Simulation summary

With GGA-PBEsol, we obtain for the (101) surface of Pd4AuCu in P4/mmm (10.7 Å film) an electronic DOS in a window of about ±0.2 eV centered on the Fermi energy of 1.360 states/eV per atom.

Calculations on Fe substituting for Ru (site 4 of 4) in Ru7Co in P-6m2 (14.3% Fe) with PBEsol+DMFT yield a max. long-lived d moment (PM state) of 1.156 μB and a largest unscreened (instantaneous) d-shell local moment of 2.190 μB.

Calculations on Sn6V6Hf in #191 with PET-MAD-S 1.6 (machine-learned potential) yield a C44 of 69.54 GPa, a Poisson's ratio (Voigt–Reuss–Hill average) of 0.228, a polycrystalline longitudinal sound velocity of 5.031 km s⁻¹, a polycrystalline transverse sound velocity of 2.986 km s⁻¹ and a Debye temperature from elastic wave velocities of 375.9 K.

Calculations on a (100) slab of Zr2HfCa3N6 in #12 (14.1 Å thick film) with HSEsol yield an electron affinity of 2.4 eV.

With r²SCAN, we obtain for a (110) slab of NbTi in #139 (11.4 Å thick film) a WF of 3.4 eV.

With GGA-PBEsol, we obtain for a (110) slab of AlPt5 in #123 (3.9 Å thick film) an E_surf of 2.1 J m-2.

With OFR2, we obtain for an Al_Zn center in Zn4Cu3Ru in #123 (1/16 substitution) (remark: doubtful: it includes the strain energy of another functional's geometry) an energy of substitution of -0.5 eV.

Calculations on a (100) slab of RhIr3 in #139 (9.5 Å thick film) with r²SCAN yield an E_surf of 3.0 J m-2.

Calculations on a (100) slab of Rh3GeBi2 in #36 (11.6 Å thick film) with MS-PBEl yield a WF of 4.2 eV.

Calculations on V2NbMoTe8 in Pmm2 with r2SCAN+rVV10 yield an electronic DOS in a window of about ±0.4 eV centered on the Fermi energy of 0.410 states/eV per atom and a maximum site-projected spin moment of 1.306 μB.

With GGA-PBEsol, we obtain for rock-salt NbC in Fm-3m an electronic DOS in a window of about ±0.4 eV centered on the Fermi energy of 0.355 states/eV per atom.

Calculations on a neutral V_Sr center in CuLaSrTe3 in #2 (36-site supercell, all Δμ = 0 relative to the elemental phases) with r²SCAN yield a formation enthalpy of 4.9 eV.

With r²SCAN, we obtain for a neutral V_Pd center (site 4 of 6) in Sn4AgPd15 in #123 (cell size N_atoms = 40) an average nearest-neighbor outward relaxation at the defect site of -0.040 angstrom and a largest host-atom relaxation distance of 0.071 angstrom.

With HSE, we obtain for Na2Te3Mo3O16 in C2 a calculated widest DOS gap near the Fermi level EF of 3.960 eV and a calculated E_LUMO − E_HOMO of 3.960 eV. Experimentally, it has a band gap of 2.95 eV.

Calculations on BaHSeI in #36 with r²SCAN yield a cell volume per atom of 36 Å³/atom.

Calculations on a (10-10) slab of Y3Se2 in #167 (7.9 Å thick film) with HSE (remark: doubtful: it includes the strain energy of another functional's geometry) yield an E_surf of 0.9 J m-2.